Calculated properties

Cr1 Fe1 Ge2 Y1 in I-4m2 by r2SCAN => density 6.71 g/cc, energy relative to the most stable decomposition products 4 meV atom⁻¹, atomization energy per atom 4.45 eV per atom, total density of states (TDOS) at E<sub>F</sub> 0.44 per eV per atom
L12 TmPt<sub>3</sub>, element: H by r2SCAN => average binding energy of inserted H -0.07 eV
Ca3 Mn1 O6 Zn1 in R-3c by r2SCAN+U => volume 12 Å³ per atom
Cu2 Li2 O3 in Immm by a learned potential, on a structure that the potential relaxed and DFT didn't => V<sub>MLIP</sub> (MLIP-relaxed geometry, not DFT-relaxed) 10.68 Å³ per atom, MLFF formation energy E<sub>form</sub> of the MLFF-optimised structure without DFT re-optimisation -1.327 eV per atom, MLP-predicted formation energy with respect to competing phases for a structure relaxed by the MLP only, without DFT 46 meV atom⁻¹
Cu2 La2 Mg1 in P4/mbm by PBE => density 5.73 g/cc, energy relative to the most stable decomposition products -13 meV atom⁻¹, atomization energy per atom 3.60 eV per atom, total density of states (TDOS) at E<sub>F</sub> 1.00 per eV per atom
B2 Cr3 Re1 in Fmm2 by r2SCAN => net spin moment 0.0 μB/atom
Bi1 F5 Hg1 in P3m1 by HSE06 => volume 15 Å³ per atom
Na2 O4 Tl1 V1 in I-42m by HSE06 => calculated direct band gap 4.40 eV
B7 Co5 Ni3 in Imm2 by r2SCAN => modulus of rigidity (G) 134.9 GPa, elastic modulus (E) 348 GPa
Ag3 Cs1 O2 in P-3m1 by r2SCAN+rVV10 => net spin moment 0.0 μB/atom
Cs1 Cu1 Se3 Th1 in Cmcm by r2SCAN => calculated E<sub>gap</sub> 2.0 eV
Fe1 Mn2 O6 in P2 by r2SCAN+U => density 5.18 g/cc, energy relative to the most stable decomposition products 84 meV atom⁻¹
Ni1 S4 Zr2 in P-3m1 by r2SCAN+rVV10 => calculated E<sub>gap</sub> 0.0 eV
NbRh in P2/m by r2SCAN => net spin moment 0.0 μB/atom
Be1 Co2 O4 in Fd-3m by r2SCAN => E<sub>f</sub> -1.8 eV per atom
zinc-blende BePo in F-43m by HSE06 => calculated E<sub>gap</sub> 2.2 eV
Ge1 Li2 Zn1 in P6<sub>3</sub>/mmc by PBE => volume 17 Å³ per atom; vs measured: Ge1 Li2 Zn1 (F-43m): volume 14.28 Å³/atom (diffraction)
Fe3 Ta1 in P4/mmm by r2SCAN => density 11.31 g/cc, atomization energy per atom 5.37 eV per atom, total density of states (TDOS) at E<sub>F</sub> 0.59 per eV per atom
Nb2 Ni4 Pt3 Ti1 in Cm by PBE => relative surplus of electronic states immediately below the Fermi energy over those immediately above -23 %, DOS on the side of E<sub>F</sub> with fewer states 0.47 per eV per atom
Ag2 Ba1 Ge1 S4 in I-42m by PBE => calculated E<sub>gap</sub> 0.6 eV; vs measured: band gap 2.12 eV (tetragonal)
P1 Re3 in C2/m by PBE => E<sub>f</sub> -0.1 eV per atom
LaRh2As2 in P4/nmm by r2SCAN => volume 19 Å³ per atom
Mg2 Mn3 O8 in R-3m by r2SCAN+U => E<sub>f</sub> -2.3 eV per atom
K2NaAlF6 in Fm-3m by PBE => calculated E<sub>gap</sub> 6.8 eV
defect chalcopyrite CdIn2Te4 in I-4 by r2SCAN+rVV10 => net spin moment 0.0 μB/atom
Ge1 I3 K1 in P2<sub>1</sub>/m by r2SCAN+rVV10 => net spin moment 0.0 μB/atom
O1 S1 Th1 in P4/nmm by r2SCAN => E<sub>f</sub> -3.4 eV per atom
I1 O2 Pb1 Sb1 in Cmmm by vdW-DF-cx => E<sub>f</sub> -1.2 eV per atom
Au1 O1 in C2/m by r2SCAN+rVV10 => volume 15 Å³ per atom
AgHgI3 in Cc by HSE06 => calculated direct band gap 2.22 eV
Cu1 La1 O1 S1 in P4/nmm by r2SCANh => volume 17 Å³ per atom; vs measured: volume 17.00 Å³/atom (diffraction)
Ga1 Pd1 Y1 in Pnma by PBE => E<sub>f</sub> -0.9 eV per atom